DFT results

tetragonal Ti2TaMoRu4 intermetallic in P4/mmm by r²SCAN → mean atomic volume 15 Å^3/atom
cubic ZrS2O6 in Pa-3 by LDA → electron effective mass 1.10 m₀
tetragonal strontium barium lead sulfide SrBaPb2S6 in I-42m, pressurized to 2 GPa by PBEsol → mean atomic volume 27 Å^3/atom
tetragonal MnFeNi6 intermetallic in P4/mmm, +1.2% biaxial strain parallel to (110) by PW91 → magnetization M 1.2 μB per atom
hexagonal iron tantalum selenide FeTaSe4 in P-6m2 by rev-vdW-DF2 → magnetization M 0.2 μB per atom
monoclinic gallium aluminum oxide GaAlO3 in Cm by PBE+D3(BJ) → electron effective mass 0.31 m₀
LaAg3Si2 in P6/mmm by MACE-MPA-0 (machine-learned potential) → bulk modulus B0 83 GPa
GeSe in F-43m by LDA → mean atomic volume 29 Å^3/atom [experiment: GeSe (Pnma): volume = 22.57 Å³/atom (diffraction)]
trigonal magnesium cadmium zinc oxide Mg2CdZnO4 in P3m1, P3m1 site ordering, fraction of unlike pairs = 10% by SevenNet-0 (machine-learned potential) → mean atomic volume 13 Å^3/atom
monoclinic Au9InSn2 intermetallic in P2 by r²SCAN → average DOS within approximately ±0.4 eV of the Fermi level 0.282 states/eV per atom
orthorhombic InGaS2Te in Imm2 by PBEsol → hole effective mass mh* harmonically averaged over directions 0.532 m₀
rhombohedral Fe3SeO6 in R3 by PBEsol → mean atomic volume 11 Å^3/atom
Sc2InAlN4 in P2/m, -1.5% biaxial strain in the (001) plane by LDA → strain energy per atom 8.133 meV atom⁻¹, average of the two in-plane principal stresses (tension taken as positive) -8.103 GPa
monoclinic Na2SnCSiO7 in P2_1/m by PBEsol → ⟨d⟩ from the Si site to its 4 NNs 1.641 angstrom
GeS in P63/mmc by LDA → formation energy from the elements -0.3 eV/atom [experiment: GeS (orthorhombic, Pnma): formation enthalpy = -69 kJ/mol]
monoclinic Cr3Fe3GaBi intermetallic in Pm by PET-OMat-S (machine-learned potential) → mean atomic volume 14 Å^3/atom
orthorhombic rubidium potassium manganese oxide RbK2Mn2O4 in Cmcm by PBE+U → magnetization M 0.8 μB per atom
trigonal WSi3C4 in P3m1 by PET-MAD-S 1.6 (machine-learned potential) → mean atomic volume 11 Å^3/atom
TaMoC2 in P4/mmm, on the lattice of TaNbC2 by PET-OMat-S (machine-learned potential) → bulk modulus B0 259 GPa
hcp Co in P63/mmc by LDA → magnetization M 1.5 μB per atom [experiment: saturation moment per atom = 1.716 μB (extrapolated to 0 K)]
rhombohedral zinc scandium aluminum oxide Zn2Sc3AlO8 in R-3m, -1% biaxial strain parallel to (0001) by rigid-ion Morse (force field) → mean atomic volume 11 Å^3/atom
cubic calcium niobium oxide Ca3NbO4 in Pm-3m by PBE (remark: doubtful) → average DOS within approximately ±0.4 eV of the Fermi level 0.384 states/eV per atom
rhombohedral tin silicide Sn3Si7 in R3m, -1% biaxial strain parallel to (0001) by PET-OMAD-S (machine-learned potential) → mean atomic volume 24 Å^3/atom
trigonal lithium calcium chromium fluoride LiCaCrF6 in P-31c by PBE+U → highest spin moment of any atom 2.892 μ_B